Simulation summary

Formula & Symmetry & Case & Theory & Result & experimental value \\
\hline
Sc2HfAs3 & #139 & - & r2SCAN & theoretical energy band gap 0.00 eV & - \\
SnAs4Se7 & #164 & - & r2SCAN+rVV10 & enthalpy of formation -0.14 eV per atom & - \\
manganese distannide (MnSn2) & #140 & +2.4% biaxial strain in the (110) plane & PBEsol+DMFT & maximum long-time d-shell magnetic moment in the paramagnetic phase 3.186 Bohr magnetons; max. instantaneous d moment 3.413 Bohr magnetons & - \\
Sn5SiN8 & R-3m & - & PBEsol & effective mass of electrons 0.13 m_0 & - \\
Rb2Ag2HfSe4 & #21 & - & rMS-RPBEl & cell volume per atom 32.3 Å3/atom & - \\
Ga2Se2Te & #109 & +1% biaxial strain in the (100) plane & r2SCAN & theoretical minimum direct band gap 2.134 eV & - \\
Ga4P3N & #221 & on the lattice of Ga4As3N & r2SCAN & mean distance to the closest neighbouring atom 2.564 angstrom; ⟨dNN⟩ (P site, 6-fold coordination) 2.564 angstrom & - \\
SrAgBi & #187 & - & HSE06 & theoretical energy band gap 0.00 eV & - \\
UCoAl4 & P-62m & +3% uniaxial strain along [0001] & PBEsol & cell parameter a 8.971 angstrom; unit-cell parameter c 4.182 angstrom; crystal density 6.921 g/cc; mean distance to the closest neighbouring atom 2.554 angstrom; shortest Co–neighbor distance in the first coordination shell 2.321 angstrom; first-shell Co bond distance (max.) 2.718 angstrom & unstrained UCoAl4 (P-62m): a = 9.161, c = 4.114 Å (293 K, diffraction) \\
Ba2AuAg3Ge4 & #115 & - & PBEsol & density of electronic states g(E) within roughly 0.2 eV on either side of the Fermi level 0.480 states/eV per atom & - \\
Cr2PdTe6 & #162 & at 2 GPa & r2SCAN & magnetic moment per atom 0.58 μB/atom & - \\
C5H4N2O3S2 & P-1 & -3.6% biaxial strain in the (001) plane & r2SCAN+D3(BJ) & effective mass of electrons 2.34 m_0 & - \\
Au8Zn2In & #12 & - & r2SCAN & density of electronic states g(E) within roughly 0.4 eV on either side of the Fermi level 0.265 states/eV per atom & - \\
scheelite-type NaO4I & - & +1% biaxial strain in the (001) plane & HSE06@PBE & theoretical minimum direct band gap 3.989 eV & - \\
ordered PtS0.4Se0.8Te0.8 & #156 & - & r2SCAN+D3(BJ) & density of electronic states g(E) within roughly 0.4 eV on either side of the Fermi level 0.305 states/eV per atom & - \\
Mg2Cd2ZnS5 & P1 & P1 order with 50% unlike pairs & r2SCAN & cell volume per atom 23.0 Å3/atom & - \\
BaRh3Pb2 & #191 & on the lattice of BaRh3Sn2 & HSE06 & theoretical energy band gap 0.00 eV & - \\
Na2K2ZnBi2 & #166 & - & PET-OMat-S (machine-learned potential) & cell volume per atom 41.5 Å3/atom & - \\
hexagonal cadmium sulphide & - & +1% uniaxial strain along [1-100] & PBEsol+D3(BJ) & effective mass of electrons 0.11 m_0 & unstrained CdS (P63mc): electron mass 0.2 m_e (300 K) \\
M'-yttrium tantalate & #13 & +3.6% shear strain between [010] and [001] & PBEsol & effective mass of electrons 1.65 m_0 & - \\
InB3P3As & #8 & - & PBEsol & density of electronic states g(E) within roughly 0.2 eV on either side of the Fermi level 0.065 states/eV per atom & - \\
Mg4Pt3Zn & P4/mmm & - & LDA & density of electronic states g(E) within roughly 0.2 eV on either side of the Fermi level 0.278 states/eV per atom & - \\
Y2Mn2CSi2 & #12 & spins ferromagnetic & PBEsol & cell volume per atom 15.2 Å3/atom & - \\
WTa2S4Se2 & #187 & -3% biaxial strain in the (0001) plane & r2SCAN+D3(BJ) & cell volume per atom 19.2 Å3/atom & - \\